With HISS, we obtain for ordered AgGaTe₀.₅Se₁.₅ [C2] a calculated band-gap energy of 1.8 eV.

With PBEsol, we obtain for ordered PbCdS₁.₅Se₀.₅ [R3̄m] a heat of formation of -0.5 eV per atom.

With r2SCAN+D4, we obtain for CaCsP [P4/nmm] (ε_biax = +0.5% in the (001) plane) a lowest zone-centre optic mode frequency (negative when imaginary) of 49.85 cm^-1, a mean clamped-ion dielectric constant of 5.264, a directionally averaged long-wavelength refractive index of 2.294 and a birefringence (ne − no) of -0.047.

Measurements on unstrained BN (zinc blende (cubic), F-43m) find a highest zone-centre phonon of 1056 cm⁻¹ (Raman scattering). Calculations on BN [F-43m] (+0.75% shear strain between [110] and [001]) with non-SCC DFTB (tight binding) (remark: without LO-TO splitting) yield a top zone-centre optical mode of 889 cm^-1.